DFT results

Q: What does PBEsol give for In₅GaAs₆ (No. 8)?
A: The V/N is 27.8 Å³ per atom.

Q: What does LDA give for HgTe (P3221) (remark: doubtful: it relaxed to a cell whose proportions differ from the given one's by over 8%)?
A: The V/N is 26.6 Å³ per atom.
As measured, HgTe (F-43m) has a volume of 33.85 Å³/atom (diffraction).